Simulation summary

| formula | space group | case | method | remark | calculated band gap [eV] | lab value |
|---|---|---|---|---|---|---|
| Sn2Ge2SeTe3 | Cm | +0.8% uniaxial strain along [001] | HSE06@PBE | - | 0.61 | - |
| Bi2AlFeO6 | R3 | uniaxial [0001] strain of -3% | PBEsol | not the ground state | 0.65 | - |
| TaW5N6 | Pm | (001)-plane biaxial strain: +1.6% | SCAN | - | 0.00 | - |
| SnSi2O6 | C222 | - | HSE06@PBE | - | 4.99 | - |
| In4Se3S | P3m1 | (0001)-plane biaxial strain: +1% | PBE0@PBE | - | 1.53 | - |
| Cu2InGaO4 | P-3m1 | +2.25% shear deformation between [1-100] and [0001] | HSE06 | - | 1.86 | - |
| TiGa3O6 | R3 | - | PBE | - | 0.00 | - |
| Ti2TaVSi8 | C222 | - | rev-vdW-DF2 | - | 0.00 | - |
| InGaAl2P4 | Cm | -4.5% biaxial strain in (001), no Poisson relaxation | LDA | - | 0.91 | - |
| Ga2AlSb3 | C2/m | +2% biaxial strain in (001), no Poisson relaxation | r2SCAN+D4 | - | 0.00 | - |
| Mg3In | Pm-3m | at the lattice parameters of Ag3In | SCAN | - | 0.00 | unstrained Mg3In (AuCu3 type, Pm-3m): band gap = 0 eV (a metal, no gap) |
| stannite-type Cu2ZnGeTe4 | - | - | HSE06 | - | 0.35 | - |
| LaBi2FeO6 | R3 | at p = 5 GPa | PBEsol | - | 0.92 | - |
| cubic perovskite calcium ruthenium trioxide | - | at the lattice parameters of SrRuO3 | r²SCAN | - | 0.00 | unstrained CaRuO3 (Pnma): band gap = 0 eV (a metal, no gap) |
| Zr3Fe6Sn2C | P-3m1 | at the lattice parameters of Ti3Fe6Sn2C | PBEsol | - | 0.00 | - |
| RbC8 | Fddd | at 4 GPa | PBE+D3(BJ) | - | 0.00 | RbC8 (Fddd) at ambient pressure: band gap = 0 eV (a metal, no gap) |
| Ge9SnSi2 | Cm | - | PBEsol | - | 0.00 | - |
| NiPdRh4S8 | F-43m | (001)-plane biaxial strain: -1.2% | PBE | - | 0.00 | - |
| SbB2As3 | Cmc21 | at 16 GPa | LAK | - | 0.00 | - |
| GeSi2N4 | Pm | - | r²SCAN | - | 4.21 | - |
| zinc tin nitride | R3m | (0001)-plane biaxial strain: -2% | LDA | - | 0.00 | - |
| alpha-cuprous aluminum tetrachloride | - | - | PBE+D3 | - | 2.65 | optical gap = 4.3 eV (powder, diffuse reflectance edge) |
| TiSiCSn | Pmm2 | - | vdW-DF-cx | - | 0.00 | - |
| BaMg2P2 | P-3m1 | +2.4% biaxial strain in the (10-10) plane, other dimensions held | GW (G0W0 from LDA) | - | 1.85 | - |
| Sn3GeTe4 | Pm-3m | - | PBE | - | 0.00 | - |
| cubic NaTaO3 | Pm-3m | - | PBE0@PBE | - | 4.81 | NaTaO3 (perovskite): band gap = 4.0 eV (undoped photocatalyst) |
| Sc4AlN5 | C2/m | - | LAK | - | 0.82 | - |
| ZrAu | Pm-3m | at the lattice parameters of TiAu | PBEsol | - | 0.00 | - |
| Au9InSnSb | P4mm | - | r²SCAN | - | 0.00 | - |
| WMo2VTe8 | Pm | +1% biaxial strain in (001), no Poisson relaxation | PBE | - | 0.00 | - |
| CuSn2ZnO4 | P4mm | at 0.5 GPa | r2SCAN+D3(BJ) | - | 0.00 | - |
| Bi2Sb4Te9 | P-3m1 | - | PBE+D3(BJ) | doubtful: the gap is so narrow that the bands may be crossed or inverted | 0.02 | - |